Calculated properties

MgZn2O3 (space group Cmc21) by HSEsol → calculated minimum vertical gap between the valence and conduction bands 3.38 eV, density 4.85 g/cm³, decomposition energy (negative if stable) 37 meV atom⁻¹; vs measured: MgZn2O3 (alloy, P63mc): band gap = 3.99 eV (film, optical transmission)
Ga$_{3}$AlO$_{6}$ (gallium aluminum oxide) (space group P$\bar{1}$) by hybrid DFT (HSE06) → calculated minimum vertical gap between the valence and conduction bands 4.72 eV; vs measured: Al0.5Ga1.5O3 (alloy, monoclinic beta, C2/m): band gap = 5.15 eV (film, XPS energy loss onset)
tristrontium aluminate (space group I$\bar{4}$) by hybrid DFT (HSE06) → calculated minimum vertical gap between the valence and conduction bands 5.30 eV, density 3.86 g/cm³, decomposition energy (negative if stable) -6 meV atom⁻¹; vs measured: Sr3Al2O6 (Pa-3): band gap = 6.3 eV
yttrium cyanamide (space group C2/m) by r²SCANh → calculated minimum vertical gap between the valence and conduction bands 3.67 eV, density 3.54 g/cm³, decomposition energy (negative if stable) -216 meV atom⁻¹
RuGa3 (space group P42/mnm) by r²SCANh → calculated minimum vertical gap between the valence and conduction bands 1.34 eV, calculated band gap in the presence of spin-orbit coupling 0.97 eV, density 7.40 g/cm³, decomposition energy (negative if stable) -83 meV atom⁻¹
LiZn$_{2}$V$_{3}$O$_{8}$ (lithium zinc vanadium oxide) (space group C2/m) by hybrid DFT (HSE06) → calculated minimum vertical gap between the valence and conduction bands 1.95 eV
Mg$_{4}$CdSe$_{5}$ (magnesium cadmium selenide) (space group Cmc2$_{1}$) by hybrid DFT (HSE06) → calculated minimum vertical gap between the valence and conduction bands 3.15 eV
OsSi2 (space group Cmce) by hybrid DFT (HSE06) → calculated minimum vertical gap between the valence and conduction bands 1.56 eV, calculated band gap in the presence of spin-orbit coupling 1.40 eV; vs measured: band gap = 1.4 eV (approximate, from intrinsic conduction, high-temperature resistivity)